First-principles data

γ-ZrH (space group P42/mmc), +0.8% (001) biaxial strain by DFT-PBEsol (remark: without LO-TO splitting) => highest-frequency Γ mode without LO–TO splitting 1334 cm-1
Ta2MnPd9 (space group I4/mmm), -2.4% [100] uniaxial strain by hybrid DFT (HSE06) (remark: not the ground state) => theoretical energy gap 0.00 eV
RuNiCu3Al5 (space group P4mm) by r2SCAN+rVV10 => average volume per atom 12.7 Å^3/atom
Co5AlCu (space group I4mm) by DFT (r2SCAN) => magnetization M 1.15 μ_B/atom
Hf3TaC2N2 (space group R-3m) by PET-OMat-S (machine-learned potential) (remark: without LO-TO splitting) => highest-frequency Γ mode without LO–TO splitting 647 cm-1
AuZn2Pb (space group P4/mmm) by AM05 => theoretical energy gap 0.00 eV
Ba2HfSe4 (space group P21/m), +1.12% [100]/[010] shear strain by DFT (r2SCAN) (remark: doubtful) => reciprocal of the direction-averaged inverse hole effective mass 1.386 mₑ
W2AlInO8 (space group Cm) by AM05 => E_form -2.22 eV/atom
NaAc2RuSe6 (space group Fm-3m) by DFT (r2SCAN) (remark: not the ground state; doubtful) => D(E) averaged from about 0.2 eV below to about 0.2 eV above EF 0.584 states/eV per atom, spin polarisation in the vicinity of the Fermi level -52.78 %
C16H4F6P2Se2 (space group P-1) by r2SCAN+D3(BJ) => CBM effective mass 3.65 mₑ
YNiSn2 (space group Cmcm) by DFT-PBEsol => E_form -0.58 eV/atom
Sr2HfSe4 (space group I4/mmm) by hybrid DFT (HSE06) => E_form -1.81 eV/atom
wurtzite-kesterite Cu2ZnSiS4 by DFT (r2SCAN) => CBM effective mass 0.24 mₑ
NiPt2Cu5 (space group Pmmm) by EAM (force field) (remark: doubtful: it relaxed to a cell whose proportions differ from the given one's by over 8%) => lowest optical phonon frequency at Γ (imaginary shown as negative) 68.67 cm-1
CdSb2S4 (space group R-3m) by HLE16 => CBM effective mass 0.31 mₑ
In3Al2N4Sb (space group R3m), at 1.5 GPa by HLE17 => theoretical energy gap 0.00 eV
C40 TiSi2 (space group P6222), +1% (10-10) biaxial strain by HISS => average volume per atom 13.9 Å^3/atom [experiment: unstrained TiSi2 (Fddd): volume = 14.14 Å³/atom (diffraction)]
In4SiO8 (space group C2/m), at 4 GPa by WC => CBM effective mass 0.20 mₑ
VPd2Ge (space group I4/mmm) by DFT (r2SCAN) (remark: not the ground state; doubtful: it includes the strain energy of another functional's geometry) => E_form -0.33 eV/atom
Ba3Tb2O5Cl2 (space group I4/mmm), +2.4% (110) biaxial strain by DFT (r2SCAN) => theoretical energy gap 1.09 eV
Ni2P (space group I4/mcm) by DFT (r2SCAN) => average volume per atom 11.5 Å^3/atom [experiment: Ni2P (P-62m): volume = 11.17 Å³/atom (diffraction)]
Mg3TeSe2 (space group Immm) by SevenNet-l3i5 (machine-learned potential) => B0 54 GPa
C28H16S2 (space group P21/c), at 3 GPa by HSE06+D3(BJ) => theoretical Eg^dir 2.670 eV
MnPt2Ni4 (space group C2/m) by PET-OMat-S (machine-learned potential) (remark: without LO-TO splitting) => highest-frequency Γ mode without LO–TO splitting 268 cm-1